Crystal & Symmetry & Case & Theory & Remark & Result & experiment \\
\hline
Rb₂PdHg₂Cl₈ & C2/m & - & DFT (PBEsol) & doubtful & me* 1.58 m_0 & - \\
GaAl₂S₃ & C2/m & - & rev-vdW-DF2 & - & me* 0.64 m_0 & - \\
HfMnRhIr & P-42m & - & PET-OMat-S (machine-learned potential) & without LO-TO splitting & top zone-centre optical mode 224 1/cm & - \\
Ca2Al3Ga5 & C222 & - & DFT (PBEsol) & - & mean atomic volume 19.5 Å³ per atom & - \\
tetragonal rutile SnO₂ & - & -3% equibiaxial strain in (100) & MACE-MPA-0 (machine-learned potential) & - & mean atomic volume 12.2 Å³ per atom & unstrained SnO2 (P42/mnm): volume 11.92 Å³/atom (diffraction) \\
AuSnSb & F4̄3m & - & DFT-LDA & - & bulk modulus B 85 GPa & - \\
cubic PbZrO₃ & - & - & GW (G₀W₀@r2SCAN) & - & calculated lowest direct band-gap energy E_dir 3.118 eV; optical transition energy (median) 6.624 eV & - \\
W₃TiSe₈ & P6̄m2 & - & HSE06+D3(BJ) & doubtful: it includes the strain energy of another functional's geometry & E_form -0.73 eV per atom & - \\
Ba₂LaAcO₄Cl₂ & Amm2 & - & DFT (PBEsol) & - & E_form -3.01 eV per atom & - \\
Ti2WAl2 & C2/m & at 15 GPa & r2SCAN meta-GGA & - & longest Ti–neighbour distance in the first coordination sphere 3.243 angstrom; ΔV/V -8.346 % & - \\
K₂MnCl₄Br₂ & I4/mmm & [001] axis strained uniaxially by +1.2% & r2SCAN meta-GGA & doubtful & hole effective mass mh* harmonically averaged over directions 1.207 m_0 & - \\
Zr₄Ir₄FeCoNi₂Al₄ & I4̄2m & +1.5% equibiaxial strain in (001) & DFT (PBEsol) & doubtful & largest atomic spin magnetic moment 0.962 μB & - \\
C₅FeSe₅ & C2/c & (100)-plane biaxial strain: +2%, cell clamped out of plane & r2SCAN+rVV10 & - & hole effective mass mh* harmonically averaged over directions 1.202 m_0 & - \\
Hf₃Cu & Pm3̄m & - & PET-OMat-S (machine-learned potential) & - & E_form 0.09 eV per atom & - \\
FeRuIr₄ & P2/m & - & DFT (PBEsol) & - & magnetic moment 0.32 μ_B/atom & - \\
Ba₂RhPdSn₄ & Amm2 & - & WC & - & electronic DOS in a window of about ±0.2 eV centered on the Fermi energy 0.462 states/eV per atom & - \\
C₁₈H₈N₄Se₂ & C2/m & 1 GPa & r2SCAN+D3(BJ) & - & electronic DOS in a window of about ±0.4 eV centered on the Fermi energy 0.122 states/eV per atom & - \\
Sn₃Ge₃Se₅Te & P4mm & - & r2SCAN meta-GGA & - & E_form -0.24 eV per atom & - \\
FeCo₄Pt & F4̄3m & lattice fixed to that of NbCo₄Pt & MACE-MPA-0 (machine-learned potential) & - & VRH shear modulus G 88.02 GPa; Young's modulus E in the Hill approximation 227.9 GPa; single-crystal elastic constant C11 286.9 GPa; single-crystal elastic constant C12 133.7 GPa; single-crystal elastic constant C44 96.56 GPa; Poisson's ratio νH in the Hill approximation 0.294 & - \\
ZrPt₇ & Fm3̄m & +3% strain along [111], no Poisson relaxation & GFN1-xTB (tight binding) & - & strain energy per atom 8.586 meV atom⁻¹; uniaxial tensile stress (negative in compression) 4.559 GPa & - \\
RuTeCl & P1 & - & r2SCAN+rVV10 & - & mean atomic volume 23.1 Å³ per atom & - \\
Pb₂Si₂CGe₃ & Cmm2 & - & HSE06 hybrid DFT & doubtful: it includes the strain energy of another functional's geometry & E_form 0.51 eV per atom & - \\
Ti₄Cu₃ & I4/mmm & - & DFT (PBEsol) & - & calculated E_gap 0.00 eV & - \\
VHfS₄ & I4̄ & ferromagnetic order & r2SCAN meta-GGA & doubtful: it includes the strain energy of another functional's geometry & E_form -1.09 eV per atom & - \\